Calculated properties

Calculations on Al4GaN4As [I-4m2] (-1.5% uniaxial strain along [001]) with DFT (r2SCAN) yield a unit cell dimension a of 3.287 Å, a lattice constant c of 23.02 Å, a calculated density of 4.121 g/cc, a nearest-neighbor distance averaged over all atoms of 1.968 Å, a shortest As–neighbor distance in the first coordination shell of 2.345 Å and a longest As bond length in the first coordination shell of 2.345 Å.
Experiment gives CCl3F3Si (C2/m) a = 11.644, b = 9.383, c = 6.227 Å (single crystal, single-crystal X-ray diffraction, on the paper's own axes). With HSE06+D3, we obtain for CCl3F3Si [C2/m] (at 2 GPa) a unit cell dimension a of 11.35 Å, a lattice constant b of 8.880 Å, a lattice constant c of 5.881 Å, a calculated density of 2.283 g/cc, a nearest-neighbor distance averaged over all atoms of 1.663 Å and a shortest F–neighbor distance in the first coordination shell of 1.345 Å.
As measured, SrCu2SiS4 (trigonal) has a density of 3.825 g/cm³ (from X-ray cell). Calculations on SrCu2SiS4 [P-42c] with hybrid DFT (HSE06) yield a unit cell dimension a of 5.472 Å, a lattice constant c of 11.52 Å, a calculated density of 3.571 g/cc, a nearest-neighbor distance averaged over all atoms of 2.291 Å, a shortest Sr–neighbor distance in the first coordination shell of 2.801 Å and a longest Sr bond length in the first coordination shell of 2.801 Å.
Calculations on Ti2Ta2Nb2C3 [C2/m] (ε_[100] = -0.75%, uniaxial) with DFT (r2SCAN) yield a unit cell dimension a of 10.85 Å, a lattice constant b of 3.135 Å, a lattice constant c of 7.538 Å, a calculated density of 9.165 g/cc, a nearest-neighbor distance averaged over all atoms of 2.144 Å and a shortest C–neighbor distance in the first coordination shell of 2.133 Å.
Calculations on Sc2C3N6 [R-3c] (under 2.5 GPa) with hybrid DFT (HSE06) yield a unit cell dimension a of 5.894 Å, a lattice constant c of 28.88 Å, a calculated density of 2.408 g/cc, a nearest-neighbor distance averaged over all atoms of 1.389 Å, a shortest N–neighbor distance in the first coordination shell of 1.216 Å and a longest N bond length in the first coordination shell of 1.216 Å.
When unstrained CuFeS2 (chalcopyrite, I-42d) is measured, the density is 4.1 g/cm³. With DFT-PBEsol, we obtain for copper iron sulfide (CuFeS2) [I-4] (ε_[001] = +4.5%, uniaxial) a unit cell dimension a of 5.056 Å, a lattice constant c of 10.65 Å, a calculated density of 4.478 g/cc, a nearest-neighbor distance averaged over all atoms of 2.213 Å, a shortest S–neighbor distance in the first coordination shell of 2.198 Å and a longest S bond length in the first coordination shell of 2.260 Å.
In the lab, unstrained SrB2S4 (R-3) shows a = 8.605, c = 21.542 Å (diffraction). Calculations on SrB2S4 [R-3] (+3% (0001) biaxial strain) with hybrid DFT (HSE06) yield a unit cell dimension a of 8.925 Å, a lattice constant c of 21.73 Å, a calculated density of 2.367 g/cc, a nearest-neighbor distance averaged over all atoms of 1.993 Å, a shortest B–neighbor distance in the first coordination shell of 1.795 Å and a longest B bond length in the first coordination shell of 1.815 Å.
In the lab, C4H8Cl2N8Zn (P21/c) shows a = 4.931, b = 14.616, c = 15.503 Å (single crystal, 293 K, single-crystal X-ray diffraction, on the paper's own axes). With r2SCAN+D3(BJ), we obtain for C4H8Cl2N8Zn [P21/c] (at 6 GPa) a unit cell dimension a of 4.743 Å, a lattice constant b of 12.94 Å, a lattice constant c of 13.96 Å, a calculated density of 2.362 g/cc, a nearest-neighbor distance averaged over all atoms of 1.228 Å and a shortest Cl–neighbor distance in the first coordination shell of 2.156 Å.
With HSE06+D3, we obtain for C6H11NSe5 [P1] (at 8 GPa) a unit cell dimension a of 5.709 Å, a lattice constant b of 6.589 Å, a lattice constant c of 6.671 Å, a calculated density of 3.622 g/cc, a nearest-neighbor distance averaged over all atoms of 1.264 Å and a shortest H–neighbor distance in the first coordination shell of 1.031 Å.
Experiment gives unstrained TaSe2 (2H, P63/mmc) a density of 8.669 g/cm³. Calculations on TaSe2 [Fmm2] (-2% biaxial strain in the (010) plane) with r2SCAN+D3(BJ) yield a unit cell dimension a of 3.388 Å, a lattice constant b of 13.10 Å, a lattice constant c of 5.835 Å, a calculated density of 8.693 g/cc, a nearest-neighbor distance averaged over all atoms of 2.573 Å and a shortest Se–neighbor distance in the first coordination shell of 2.573 Å.
With hybrid DFT (HSE06), we obtain for a nanosheet of GaB3N2P2 (-2% in-plane uniaxial strain perpendicular to the shortest lattice vector) (remark: doubtful: the cell may not be fully relaxed) a unit cell dimension a of 3.061 Å and a transverse in-plane strain ε_trans of 0.160 %.
With DFT (r2SCAN), we obtain for MgCd5ZnTe7 [R3m] (ε_[11-20] = +2%, uniaxial) a unit cell dimension a of 4.574 Å, a lattice constant c of 78.37 Å, a calculated density of 5.346 g/cc, a nearest-neighbor distance averaged over all atoms of 2.789 Å, a shortest Te–neighbor distance in the first coordination shell of 2.654 Å and a longest Te bond length in the first coordination shell of 2.841 Å.
Measurements on C6H8O5 (P2/c) find a = 13.487 Å (single crystal, 203 K, single-crystal X-ray diffraction, on the paper's own axes). With HSE06+D3, we obtain for C6H8O5 [P2/c] (under 4 GPa) a unit cell dimension a of 12.94 Å, a lattice constant b of 3.303 Å, a lattice constant c of 16.37 Å, a calculated density of 1.948 g/cc, a nearest-neighbor distance averaged over all atoms of 1.089 Å and a shortest C–neighbor distance in the first coordination shell of 1.077 Å.
Calculations on La6GeTe3S2 [C2/m] (ε_[010] = -1.2%, uniaxial) with DFT (r2SCAN) yield a unit cell dimension a of 7.592 Å, a lattice constant b of 12.95 Å, a lattice constant c of 7.873 Å, a calculated density of 6.116 g/cc, a nearest-neighbor distance averaged over all atoms of 3.057 Å and a shortest La–neighbor distance in the first coordination shell of 2.981 Å.
Calculations on Ti3MoPd2 [P-3m1] with DFT (r2SCAN) yield a unit cell dimension a of 4.456 Å, a lattice constant c of 10.85 Å, a calculated density of 8.056 g/cc, a nearest-neighbor distance averaged over all atoms of 2.669 Å, a shortest Pd–neighbor distance in the first coordination shell of 2.665 Å and a longest Pd bond length in the first coordination shell of 2.759 Å.
With DFT (r2SCAN), we obtain for BaRh3Zn2 [P6/mmm] (-3.6% (0001) biaxial strain) a unit cell dimension a of 5.422 Å, a lattice constant c of 4.066 Å, a calculated density of 9.254 g/cc, a nearest-neighbor distance averaged over all atoms of 2.660 Å, a shortest Ba–neighbor distance in the first coordination shell of 3.130 Å and a longest Ba bond length in the first coordination shell of 3.388 Å.
Experimentally, C14H8Se2 (P21/c) has a = 12.037, b = 6.025, c = 8.42 Å (on the paper's own axes). Calculations on C14H8Se2 [P2_1/c] with HSE06+D3 yield a unit cell dimension a of 11.91 Å, a lattice constant b of 6.062 Å, a lattice constant c of 8.360 Å, a calculated density of 1.940 g/cc, a nearest-neighbor distance averaged over all atoms of 1.225 Å and a β (conventional cell) of 108.6 degrees.
When Ar (fcc, Fm-3m) at ambient pressure is measured, a = 5.31 Å (lower-temperature entry of two). When Ar (solid, Fm-3m) at ambient pressure is measured, the density is 1.636 g/cm³ (solid near melting point). Calculations on face-centered cubic argon (under 8 GPa) with HSE06+D3 yield a unit cell dimension a of 4.559 Å, a calculated density of 2.800 g/cc, a nearest-neighbor distance averaged over all atoms of 3.224 Å, a shortest Ar–neighbor distance in the first coordination shell of 3.224 Å, a longest Ar bond length in the first coordination shell of 3.224 Å and a ΔV/V_0 of -44.45 %.
With DFT (r2SCAN), we obtain for CuAgZnBr4 [P1] a unit cell dimension a of 5.548 Å, a lattice constant b of 5.697 Å, a lattice constant c of 6.201 Å, a calculated density of 4.713 g/cc and a nearest-neighbor distance averaged over all atoms of 2.472 Å.
Experiment gives Bi2O3 (Pccn) a = 4.955, b = 12.73, c = 5.585 Å (293 K, diffraction, on the paper's own axes). Experiment gives unstrained Bi2O3 (bismite, P21/c) a density of 9.2 g/cm³ (298 K). Calculations on epsilon-bismuth(III) oxide (ε_[100] = +1%, uniaxial) with DFT (r2SCAN) yield a unit cell dimension a of 5.135 Å, a lattice constant b of 12.68 Å, a lattice constant c of 5.595 Å, a calculated density of 8.498 g/cc, a nearest-neighbor distance averaged over all atoms of 2.118 Å and a shortest Bi–neighbor distance in the first coordination shell of 2.100 Å.
As measured, MgB2 (P6/mmm) has a = 3.086, c = 3.524 Å (powder, 298 K, X-ray diffraction) and a density of 2.57 g/cm³. Calculations on AlB2-type magnesium diboride [P6/mmm] with DFT-PBEsol yield a unit cell dimension a of 3.062 Å, a lattice constant c of 3.506 Å, a calculated density of 2.679 g/cc and a nearest-neighbor distance averaged over all atoms of 2.009 Å.
In experiments on unstrained CoIn3 (P42/mnm), a = 6.834, c = 7.092 Å (diffraction). With DFT (r2SCAN), we obtain for CoIn3 [P42/mnm] (+0.75% uniaxial strain along [110]) a unit cell dimension a of 6.832 Å, a lattice constant c of 7.062 Å, a calculated density of 8.130 g/cc, a nearest-neighbor distance averaged over all atoms of 2.600 Å, a shortest Co–neighbor distance in the first coordination shell of 2.583 Å and a longest Co bond length in the first coordination shell of 2.964 Å.
Measurements on CaZrO3 (Pnma) find a = 5.761, b = 8.021, c = 5.594 Å (on the paper's own axes). Measurements on unstrained CaZrO3 (perovskite type, Pnma) find a density of 4.621 g/cm³ (X-ray cell volume). With hybrid DFT (HSE06), we obtain for orthorhombic CaZrO3 [Pnma] (+2.4% biaxial strain in the (010) plane) a unit cell dimension a of 5.901 Å, a lattice constant b of 7.908 Å, a lattice constant c of 5.716 Å, a calculated density of 4.465 g/cc, a nearest-neighbor distance averaged over all atoms of 2.157 Å and a shortest Zr–neighbor distance in the first coordination shell of 2.082 Å.
As measured, C8H6Br4 (P-1) has a = 4.354, b = 7.367, c = 8.714 Å (single crystal, 100 K, single-crystal X-ray diffraction, on the paper's own axes). With HSE06+D3, we obtain for C8H6Br4 [P-1] a unit cell dimension a of 4.447 Å, a lattice constant b of 7.485 Å, a lattice constant c of 8.868 Å, a calculated density of 2.518 g/cc, a nearest-neighbor distance averaged over all atoms of 1.339 Å and a shortest C–neighbor distance in the first coordination shell of 1.083 Å.